DFT results

| Crystal | Symmetry | Functional | Average volume per atom [Å³ per atom] | experimental value |
|---|---|---|---|---|
| Li8PbO6 | R-3 | r2SCAN meta-GGA | 9.2 | volume = 9.24 Å³/atom (diffraction) |
| RbInBr2F2 | P4/mmm | r2SCAN meta-GGA | 26.4 | - |